Simulation summary

crystal	space group	system	functional	remark	result	measured
NbSb2	C2/m	-	r2SCAN	-	lattice parameter a 10.29 Å; unit-cell edge length b 3.674 Å; c-axis lattice parameter 8.397 Å; mass per unit volume 8.138 g cm⁻³; average nearest-neighbor distance 2.864 Å; angle between the a and c axes of the conventional cell 120.1 deg	a = 10.237, b = 3.631, c = 8.331 Å (polycrystal, 295 K, X-ray diffraction, on the paper's own axes), density 8.22 g/cm³ (monoclinic)
cesium oxide (CsO)	Immm	-	LDA	-	conduction-band effective mass 0.46 m_e	-
ordered Ga$_{0.5}$Al$_{0.5}$P	P-4m2	-	PBE	without LO-TO splitting	maximum zone-center phonon frequency (no LO-TO splitting) 423 1/cm	-
titanium tantalum oxide (TiTaO$_4$)	P-4m2	-	PBE	-	mass per unit volume 7.700 g cm⁻³; average nearest-neighbor distance 1.977 Å; lattice parameter a 3.489 Å; c-axis lattice parameter 5.188 Å; mean bond length between the Ti site and its 4 nearest neighbours 1.992 Å	-
lead nickel oxide (PbNi$_2$O$_3$)	Cmmm	-	PBEsol	doubtful	average volume per atom 13.3 Å³/atom	-
α-PbCsI$_3$	Pm-3m	at 1 GPa	PBEsol+D3	-	calculated electronic band gap 0.87 eV	-
L10 GaTi	P4/mmm	-2.4% uniaxial strain along [001]	MACE-MPA-0 (machine-learned potential)	-	average volume per atom 15.6 Å³/atom	-
SnGe2Se3	P-3m1	+1% biaxial strain in the (0001) plane	r2SCAN	-	calculated electronic band gap 0.00 eV	-
molybdenum cobalt nickel silicide (Mo$_2$Co$_2$NiSi$_4$)	P3m1	-1.5% biaxial strain in the (0001) plane	PET-MAD-S 1.6 (machine-learned potential)	-	E$_{strained}$ − E$_{unstrained}$ 7.161 meV atom⁻¹; ⟨σ$_∥$⟩ (tension positive) -5.676 GPa	-
wurtzite InP	-	+1.5% uniaxial strain along [0001]	revPBE	-	orientationally averaged effective hole mass (harmonic average) 0.094 m_e; E$_{strained}$ − E$_{unstrained}$ 1.947 meV atom⁻¹; applied uniaxial stress (σ > 0 for tension) 1.521 GPa	InP (P63mc): hole mass 0.81 m_e (nanostructure, along c, magneto-photoluminescence up to 29 T)
ferroelectric NbLiO$_3$	R3c	+1.6% uniaxial strain along [11-20]	PBE	-	mean lateral strain ε$_{lat}$ -0.355 %	-
cubic BaSnO3	Pm-3m	-	PBEsol	-	polycrystalline longitudinal sound velocity 6.246 km s⁻¹; aggregate shear-wave velocity V$_S$ 3.682 km s⁻¹; θ$_D$ from the mean sound velocity 502.3 K	longitudinal speed of sound 6150 m/s, or 6.15 km/s (cubic, single crystal, 298 K), transverse speed of sound 3.814 km/s (polycrystal, 95% dense, ultrasonic pulse-echo), Debye temperature 497 K (cubic, single crystal, calorimetric)